Computed values

Task: estimate the PET-OMat-S (machine-learned potential) result for La3CuHfS7 [P63] (remark: doubtful: it relaxed to a cell whose proportions differ from the given one's by over 8%).
Answer: volume per atom 24 Å^3/atom

Q: What does rev-vdW-DF2 give for Ge₂As₂Te₅ [P3̄m1, trigonal] (uniaxially strained by +1.5% along [0001])?
A: The volume per atom is 28 Å^3/atom.

Q: What does DFT (PBEsol) give for Mg₇S₅Se₂ [R3̄m, rhombohedral]?
A: The volume per atom is 18 Å^3/atom.

Task: estimate the DFT (PBEsol) result for Ni₂PdCuIn₈ [P422, tetragonal].
Answer: volume per atom 19 Å^3/atom

Q: What does DFT (PBEsol) give for Y3MoS6 [R-3] (remark: not the ground state)?
A: The volume per atom is 21 Å^3/atom.

Task: estimate the HSE06+D3 result for C₁₀H₁₀O₄Te₂ [P1̄, triclinic] (P = 1 GPa).
Answer: volume per atom 11 Å^3/atom

Task: estimate the r2SCAN+rVV10 result for Hf₃PtS₆Se₂ [C2/m, monoclinic].
Answer: volume per atom 22 Å^3/atom

Task: estimate the DFT (r2SCAN) result for HfSnO₄ [I4̄m2, tetragonal].
Answer: volume per atom 14 Å^3/atom

As measured, C10H12N4O5S (P1) has a volume of 9.57 Å³/atom (293 K, diffraction).
Task: estimate the r2SCAN+D3(BJ) result for C₁₀H₁₂N₄O₅S [P1, triclinic].
Answer: volume per atom 9 Å^3/atom

Q: What does SCAN give for KAgO₂ [Pmmm, orthorhombic] (ε_biax = -3% in the (001) plane)?
A: The volume per atom is 15 Å^3/atom.

Measurements on unstrained PbO2 (P42/mnm) find a volume of 13.88 Å³/atom (diffraction).
Q: What does MACE-MPA-0 (machine-learned potential) give for PbO2 [I41/amd] (+3% biaxial strain in the (100) plane)?
A: The volume per atom is 17 Å^3/atom.

Task: estimate the DFT (r2SCAN) result for SrIn [P63/mmc].
Answer: volume per atom 42 Å^3/atom

Q: What does DFT (PBEsol) give for Mg₂Lu₂O₅ [P6₃/mmc, hexagonal]?
A: The volume per atom is 13 Å^3/atom.

Task: estimate the rVV10 result for CHBr₃ [P6₃, hexagonal] (P = 8 GPa).
Answer: volume per atom 18 Å^3/atom

Q: What does DFT (r2SCAN) give for Nb2C [P-3m1] (-1% biaxial strain in the (11-20) plane)?
A: The volume per atom is 14 Å^3/atom.

Task: estimate the rev-vdW-DF2 result for SbP₃Se₆ [P2₁/m, monoclinic].
Answer: volume per atom 24 Å^3/atom

Task: estimate the DFT (r2SCAN) result for YCu₃B₂ [P6/mmm, hexagonal].
Answer: volume per atom 12 Å^3/atom

Task: estimate the OFR2 result for PdSi₂ [I4/mmm, tetragonal].
Answer: volume per atom 15 Å^3/atom

In experiments on unstrained C7H5NO5 (P-1), the volume is 9.91 Å³/atom (120 K, diffraction).
Q: What does r2SCAN+rVV10 give for C₇H₅NO₅ [P1̄, triclinic] (ε_biax = -0.8% in the (100) plane)?
A: The volume per atom is 9 Å^3/atom.

Task: estimate the DFT (PBEsol) result for SrCaAu₂Pb₂ [P3̄m1, trigonal].
Answer: volume per atom 26 Å^3/atom

As measured, FeNbF6 (R-3) at ambient pressure has a volume of 14.92 Å³/atom (diffraction).
Task: estimate the DFT (r2SCAN) result for FeNbF₆ [Fm3̄m, cubic] (P = 6 GPa).
Answer: volume per atom 15 Å^3/atom

Task: estimate the PET-OMat-S+D3(BJ) (machine-learned potential) result for Sr3ZnS4 [P4/mmm].
Answer: volume per atom 25 Å^3/atom

Task: estimate the r2SCAN+rVV10 result for C₅H₃At₂N [Fmm2, orthorhombic].
Answer: volume per atom 16 Å^3/atom

Q: What does DFT (PBEsol) give for Pd5Zn4Al [P4/mmm]?
A: The volume per atom is 14 Å^3/atom.